* Tl₂ZnB₂O₅ [C2/c]: DFT-HSE06 theoretical E_g (direct) 4.21 eV
* Be₈Ge₈BiP₁₅ [P1]: r2SCANh theoretical E_g (direct) 1.25 eV, theoretical energy gap including spin-orbit interaction 0.99 eV, energy relative to competing phases 54 meV atom⁻¹
* defect pyrochlore silver antimonate: DFT-r2SCAN theoretical VBM–CBM gap 0.95 eV; vs experiment: band gap 2.3 eV (powder, spectroscopic ellipsometry)
* Bi12MoO20 [I23]: DFT-PBEsol atomic volume 16.4 Å3/atom
* Ba₃Ca₂Bi₃ [P6₃/mcm]: r2SCAN+rVV10 enthalpy of formation -1.06 eV atom⁻¹
* Bi₂S [P-3m1]: r2SCAN+rVV10 shear modulus 17 GPa, elastic modulus 45 GPa
* SrCaSiO₄ (calcium strontium orthosilicate) [Pnma]: PBEsol, at the ground state's structure estimated depth of the Ce³⁺ 5d level below the conduction band edge 0.31 eV
* BaCd₂WN₄ [I-42m]: DFT-HSE06 theoretical VBM–CBM gap 2.07 eV
* MgAs₂O₆ [C2/c], start: r²SCAN: G0W0 from r2SCAN minimum direct band gap E_g (G0W0 on r2SCAN) 6.63 eV, difference between the direct and fundamental band gaps (G0W0 from r2SCAN) 0.00 eV
* PtBe₁₂ [I4/mmm], (211) surface: DFT-r2SCAN vacuum work function 4.85 eV
* CsSnGeSiP₃ [C2/m]: r2SCAN+rVV10 net magnetic moment μ 0.00 μ_B/atom
* Pd₁₅Se₂ [Cmmm]: DFT-r2SCAN volumetric mass density 10.89 g/cm3, energy relative to competing phases 22 meV atom⁻¹, cohesive energy E_c 4.00 eV atom⁻¹, DOS at the Fermi level 0.79 per eV per atom
* Ga₃BO₆ [Pnma]: r2SCAN+rVV10 bulk modulus B_0 219 GPa
* BiPdO₄ [Cmmm]: DFT-r2SCAN net magnetic moment μ 0.00 μ_B/atom
* Hf₄GeN₄Te [P-3m1]: a learned potential, on a structure that the potential relaxed and DFT didn't volume after relaxation with a machine-learning interatomic potential instead of DFT 15.87 Å3/atom, MLIP formation energy (MLIP-relaxed structure, no DFT relaxation) -1.410 eV atom⁻¹, ΔE_MLIP vs. competing phases (MLIP-relaxed, not DFT-relaxed) 145 meV atom⁻¹
* Zr₃Pt₂CuIn₂Sb [Cm]: DFT-HSE06 theoretical VBM–CBM gap 0.64 eV
* Ti₂Ir₂SnS [I-42d]: DFT-HSE06 theoretical VBM–CBM gap 1.03 eV
* Th₃Sc₃Zr₄Pt₇Au₃Pb₇Sn₃ [R3m]: HSE06 with spin-orbit coupling difference between the direct and fundamental band gaps (HSE06+SOC) 0.55 eV, SOC-induced band gap narrowing (HSE06) 0.22 eV
* NiRh₂Bi₆ [Cm], (001) surface, sites: 2: RPA, on RPBE's structures OH adsorption energy (RPA) 0.67 eV
* TiSi₂O₆ [Pbcn]: DFT-r2SCAN enthalpy of formation -3.09 eV atom⁻¹
* LiMgZnAlS4 [I-4]: DFT-r2SCAN volumetric mass density 2.56 g/cm3, energy relative to competing phases 12 meV atom⁻¹, cohesive energy E_c 3.90 eV atom⁻¹
* SrBi₇V₈O₃₂ [P1]: DFT-r2SCAN volumetric mass density 6.38 g/cm3
* Ca₃SnTe₄ [I4/mmm]: r2SCAN+rVV10 net magnetic moment μ 0.00 μ_B/atom
* Ti3TaNi12 [P-6m2]: DFT-r2SCAN atomic volume 11.6 Å3/atom
* Hf₃NbN₄ [I4/mmm]: DFT-PBEsol net magnetic moment μ 0.00 μ_B/atom
* Mg₂Be₆Te₃Se₅ [P1]: HSE06 with spin-orbit coupling where it matters, at 300 K HSE06 hole DOS mass 0.57 m₀
* ThZrBi [P4/nmm], (111) surface: r2SCAN+rVV10 vacuum work function 3.65 eV
* MgAuAl [F-43m]: DFT-r2SCAN atomic volume 19.8 Å3/atom
* ErRuH5 [C2/m], (001) surface: RPBE adsorption energy of atomic hydrogen at the GGA-RPBE level 0.71 eV
* IrGe₄ [P3₁21]: DFT-r2SCAN enthalpy of formation -0.12 eV atom⁻¹
* SnGe₃(SeO₃)₈ [P2₁/c], As at the Se position (AsSe): the study of a defect (r2SCAN+rVV10, against HSE06's band edges, with one trapped carrier's self-interaction removed) impurity formation energy for a Fermi level at the center of the band gap 1.00 eV
* Tl₂TiO₃ [Pnma], (001) surface: r2SCAN+rVV10 (remark: perhaps lowered by a distortion) E_surf 0.45 J m⁻²